formula	symmetry	case	measured	functional	calculated electronic band gap [eV]
rhombohedral disodium sulfide	R3m, no. 160	start: r²SCAN	-	GW (G₀W₀@r2SCAN)	4.40
rhombohedral lutetium carbodiimide	R-3c, no. 167	-	-	HSE06	5.41
HgV2O6	C2/m	-	-	HSE06	3.86
orthorhombic Naples yellow	Ima2, no. 46	-	-	G0W0 with spin-orbit coupling	3.62
rhombohedral Zn4NaN3	R-3m, no. 166	-	-	r2SCANh	0.52
orthorhombic bismuth sulfide bromide	Pnma, no. 62	-	band gap = 1.88 eV (SbSI type)	HSE06	2.37
orthorhombic caesium nitrate	Pmmn, no. 59	-	-	r2SCAN+rVV10	3.70
double perovskite TaGaCa2O6	-	-	-	DD-r2SCANH with spin-orbit coupling	7.04
monoclinic ZrHfLiCsS5	Cm, no. 8	-	-	HSE06	2.53
cubic sodium tetraselenophosphate	-	-	-	HSE06	2.01
cubic ZnBa2Cl6	Fm-3m, no. 225	-	-	HSE06	5.13
NaBiO2	C2/c	-	-	G0W0 with spin-orbit coupling	2.43
MgAl2Sb2Se4	P-3m1	-	-	optB86b-vdW	0.34
monoclinic TiLi4SiO6	Cm, no. 8	-	-	HSE06	5.90
monoclinic OsSbS	P2_1/c, no. 14	-	band gap = 1.2 eV (powder, 300 K, handbook value)	HSE06	1.91
monoclinic BiSbF6	Pm, no. 6	-	-	r2SCAN	5.04